Computed values

Hf2Rh (I4/mcm) was studied in PET-OMAD-S (machine-learned potential) (remark: without LO-TO splitting), where its highest zone-center phonon equals 211 cm⁻¹. CsCl-type LiAu (Pm-3m) was studied in DFT-r2SCAN (remark: doubtful), where its mean Fermi velocity equals 9.754 10⁵ m/s. InNbO₄ (indium niobate) (Cmmm) ((001)-plane biaxial strain: +2%) was studied in DFT-PBEsol, where its volume equals 12.7 Å³ per atom. Measurements on unstrained InNbO4 (P2/c) find a volume of 11.96 Å³/atom (diffraction). SnPt₃Nb₃GeSi₂ (Pm) was studied in DFT-r2SCAN, where its mean distance from the Pt site to its first shell of neighbours equals 2.605 Å. Within DFT-PBEsol, Co₈NbTa₃ (R3m) is found to have a density of states within about 0.4 eV of the Fermi level of 1.489 states/eV per atom, a spin polarisation near the Fermi level of -7.51 % and a largest spin moment on one atom of 0.246 μB. Within DFT-PBE, Cu₃Co₃Sb₂ (P4̄m2) is found to have a density of states within about 0.2 eV of the Fermi level of 0.917 states/eV per atom, a spin polarisation near the Fermi level of -44.88 % and a largest spin moment on one atom of 1.076 μB. TaTi (Cmmm) ((010)-plane biaxial strain: -1%) was studied in DFT-PBE, where its volume equals 17.5 Å³ per atom. Within DFT-PBE, AlScN₂ (P4/mmm) ((100)-plane biaxial strain: -2.4%) is found to have a theoretical band gap of 0.49 eV. Within DFT-PBEsol, alpha-Ga₄GeO₈ is found to have a formation energy of -1.93 eV per atom. Within DFT-r2SCAN, GeSn₂SiO₈ (Cmm2) is found to have an electron effective mass of 0.26 electron masses. Within DFT-PBEsol, In2GaAl3N3As3 (Cm) is found to have a volume of 17.9 Å³ per atom. InCuNiSn (F-43m) was studied in DFT-PBEsol, where its volume equals 17.1 Å³ per atom.